Within DFT (PBEsol), anti-CdCl2-type Cs<sub>2</sub>O is found to have a hole mass (harmonic mean over directions) of 2.312 m_e.

trigonal SnPtTe<sub>4</sub> in P3m1, No. 156 was studied in PBE+rVV10L, where its volume equals 28.6 Å³/atom.

trigonal Ru<sub>2</sub>Pd<sub>5</sub>Ge<sub>2</sub>Si<sub>2</sub> in P3m1, No. 156 was studied in DFT (PBEsol), where its energy of formation equals -0.36 eV/atom.

An ultrathin sheet of Al<sub>2</sub>SeS was studied in DFT-LDA, where its ionization energy equals 6.06 eV.

cubic PbTiO<sub>3</sub> in Pm-3m, No. 221 was studied in r2SCAN meta-GGA, where its density equals 8.231 g/cm³, its mean distance to the nearest neighbour equals 2.133 Å, its lattice constant a equals 3.940 Å and its mean distance from the Ti site to its 6 nearest neighbours equals 1.970 Å. Measurements on PbTiO3 (Pm-3m) find a = 3.97 Å (cubic). Measurements on PbTiO3 (macedonite, tetragonal, P4mm) find a density of 7.82 g/cm³ (natural mineral).

Within GFN1-xTB (tight binding), Pt is found to have a volume of 17.3 Å³/atom. In experiments on it, the volume is 15.09 Å³/atom (diffraction).

trigonal Sr<sub>2</sub>GeMnO<sub>6</sub> in P-3m1, No. 164 was studied in CHGNet 0.3.0 (machine-learned potential) (remark: not the ground state), where its volume equals 13.1 Å³/atom.

rhombohedral SrCa<sub>2</sub>Zr<sub>2</sub>Nb<sub>2</sub>O<sub>12</sub> in R-3m, No. 166 was studied in DFT (PBEsol), where its energy of formation equals -3.11 eV/atom.

Within PET-OMat-S (machine-learned potential), rhombohedral CoCu<sub>2</sub>Al<sub>2</sub> in R3m, No. 160 (ε<sub>biax</sub> = +2% in the (0001) plane) is found to have an energy relative to the unstrained cell of 6.833 meV/atom and a mean in-plane stress, positive in tension of 3.992 GPa.

orthorhombic MgZn<sub>2</sub>O<sub>3</sub> in Cmc2<sub>1</sub>, No. 36 was studied in DFT (PBE), where its theoretical smallest direct gap equals 1.513 eV. Experiment gives MgZn2O3 (alloy, P63mc) a band gap of 3.99 eV (film, optical transmission).

rhombohedral ordered In0.5Ga0.5AlO3 in R3 (+3% uniaxial strain along [11-20]) was studied in DFT (PBE), where its energy relative to the unstrained cell equals 7.622 meV/atom and its uniaxial stress, positive in tension equals 8.302 GPa.

Within MACE-MPA-0 (machine-learned potential), tetragonal Li<sub>2</sub>PbSn in P4/mmm, No. 123 is found to have an elastic constant C44 of 20.45 GPa, a Poisson's ratio (Hill average) of 0.300, a longitudinal speed of sound in a polycrystal of 2.767 km/s, a transverse speed of sound in a polycrystal of 1.479 km/s and an elastic Debye temperature of 176.0 K.

Within CHGNet 0.3.0 (machine-learned potential), BaCaTi2O6 in P4/mmm (-0.8% uniaxial strain along [110]) is found to have an energy relative to the unstrained cell of 0.570 meV/atom and a uniaxial stress, positive in tension of -1.835 GPa.

Within RPBE, monoclinic PtNi<sub>3</sub> in C2/m, No. 12 (FM ordering) is found to have an energy of formation of -0.05 eV/atom.

cubic TlCl in F-43m, No. 216 was studied in HSE03, where its theoretical smallest direct gap equals 3.986 eV. As measured, TlCl (Pm-3m) has a smallest direct gap of 3.42 eV.

monoclinic Cd<sub>3</sub>ZnSSe<sub>3</sub> in Cm, No. 8 (ε<sub>biax</sub> = +2% in the (001) plane) was studied in DFT (PBEsol), where its volume equals 26.2 Å³/atom.